With HSE, we obtain for TiNbGa6 (P4/mmm) (remark: without LO-TO splitting) an ω<sub>max</sub>(Γ) of 285 cm⁻¹.

Calculations on SnS<sub>2</sub> (Pnnm, #58) with PET-MAD-S 1.6 (machine-learned potential) (remark: without LO-TO splitting) yield an ω<sub>max</sub>(Γ) of 473 cm⁻¹. When SnS2 (P-3m1) is measured, the highest zone-centre phonon is 339 cm⁻¹ (single crystal, room-temperature far-infrared reflectivity).

Calculations on ordered MgSi<sub>0.5</sub>Ge<sub>0.5</sub>As<sub>2</sub> (I-4, #82) with r²SCAN (remark: without LO-TO splitting) yield an ω<sub>max</sub>(Γ) of 384 cm⁻¹.

Calculations on AlSc2In3N6 (P3m1) with GGA-PBEsol (remark: without LO-TO splitting) yield an ω<sub>max</sub>(Γ) of 647 cm⁻¹.

Calculations on Al<sub>2</sub>AuAgO<sub>4</sub> (P-6m2, #187) (+1% uniaxial strain along [0001]) with r²SCAN (remark: without LO-TO splitting) yield an ω<sub>max</sub>(Γ) of 794 cm⁻¹.

With r2SCAN+D3(BJ), we obtain for Mo<sub>3</sub>TaSe<sub>7</sub>Te (P3m1, #156) (at 3 GPa) (remark: without LO-TO splitting) an ω<sub>max</sub>(Γ) of 350 cm⁻¹.

Calculations on RuBaAs (P4/nmm, #129) with MACE-MPA-0 (machine-learned potential) (remark: without LO-TO splitting) yield an ω<sub>max</sub>(Γ) of 235 cm⁻¹.

Calculations on PtSrP<sub>2</sub> (P2/m, #10) (on the lattice of SrPtAs2) with r²SCAN (remark: without LO-TO splitting) yield an ω<sub>max</sub>(Γ) of 323 cm⁻¹.

With PET-MAD-S 1.6 (machine-learned potential), we obtain for SnPbMg<sub>2</sub>Te<sub>4</sub> (P2/m, #10) (remark: without LO-TO splitting) an ω<sub>max</sub>(Γ) of 193 cm⁻¹.

With r²SCAN, we obtain for Be<sub>7</sub>MgS<sub>5</sub>Se<sub>3</sub> (P3m1, #156) (remark: without LO-TO splitting) an ω<sub>max</sub>(Γ) of 636 cm⁻¹.

With PET-MAD-S 1.6 (machine-learned potential), we obtain for In3Al2Sb2As3 (R3m) (-2% uniaxial strain along [1-100]) (remark: without LO-TO splitting) an ω<sub>max</sub>(Γ) of 359 cm⁻¹.

With GGA-PBEsol, we obtain for InNa<sub>2</sub>SbI<sub>6</sub> (R3, #146) (remark: without LO-TO splitting) an ω<sub>max</sub>(Γ) of 146 cm⁻¹.